First-principles data

| compound | space group | observed | functional | remark | computed energy gap [eV] |
|---|---|---|---|---|---|
| monoclinic ordered AgInTe₁.₅Se₀.₅ | #5 | - | HSE06 | - | 0.94 |
| chalcopyrite LiGaTe₂ | #122 | band gap = 2.41 eV (chalcopyrite, single crystal, 298 K) | evGW0 | - | 3.10 |
| tetragonal Ba₅Dy₈Zn₄O₂₁ | #87 | - | PBE0 | 4f levels left out | 5.61 |
| CdGaPS | P3m1 | - | DD-RSH-CAM with spin-orbit coupling | - | 2.41 |
| monoclinic Sm₂(CN₂)₃ | #12 | - | DD-RSH-CAM | 4f levels left out | 4.51 |
| chalcopyrite MgSnAs₂ | - | - | HSE06 | - | 1.25 |
| tetragonal YCrO₄ | #141 | - | r2SCANh | - | 1.51 |
| monoclinic InSbS₄ | #10 | - | HSE06 | - | 1.12 |
| orthorhombic ordered Mg₀.₅Cd₀.₅Se | #33 | - | HSE06 | - | 2.59 |
| rhombohedral PrCo₁₂B₆ | #166 | - | r²SCAN | 4f levels left out | 0.00 |
| Y3Se3S | I4132 | - | r²SCAN | - | 0.00 |
| hexagonal ZnTi₂VN₂ | #194 | - | PBEsol | - | 0.00 |
| monoclinic GdNbO₄ | - | band gap = 4.93 eV (monoclinic fergusonite, powder, UV-vis diffuse reflectance) | r²SCAN | - | 4.12 |
| Sr3Al3Ge2SbO14 | P321 | - | DD-RSH-CAM with spin-orbit coupling | - | 7.59 |
| trigonal Sn₂Sb₂Te₅ | #164 | - | HSE06 | - | 0.65 |
| tetragonal MgSb₂O₆ | #136 | optical gap = 4.3 eV (powder, optical) | r2SCANh | - | 3.16 |